DFT results

compound  space group  case  method  result
PbInCl7  C2/m  (021) surface  r²SCAN+rVV10  surface energy per unit area 0.15 J m⁻²
tetragonal Na2BaAgH5  I4/mcm  -  r2SCAN  decomposition energy (negative if stable) 2 meV per atom
antifluorite lithium oxide  -  -  r2SCAN  area-weighted mean surface energy from the Wulff construction 0.66 J m⁻²; largest {hkl} Wulff area fraction 100 %; flatness of the Wulff construction 1; equilibrium crystal shape (ECS) elongation 1; particle sphericity from the Wulff construction 0.85; formation energy of a 5 nm nanoparticle -1.936 eV atom⁻¹
TiP4  C2/c  -  r2SCAN  density 3.29 g cm⁻³; atomisation energy per atom 4.13 eV atom⁻¹; DOS at E_F 0.36 per eV per atom
Li2ZnO2  P42/nmc  -  r2SCAN  volume 9.6 A^3/atom
orthorhombic ordered Ba0.5Sr0.5Al3  Amm2  -  BEEF-vdW  volume 25.0 A^3/atom
tetragonal ordered Mg0.5Zn0.5Cl2  I-4  -  r²SCAN+U, scaled to measurement  Mn²⁺ luminescence energy from r2SCAN+U 2.33 eV
SrAl2S4  I422  -  an estimate of Eu²⁺'s light (r²SCAN+U ΔSCF and a learned potential's force constants, scaled to measurement)  estimated photon energy of the 5d–4f luminescence of divalent europium 2.82 eV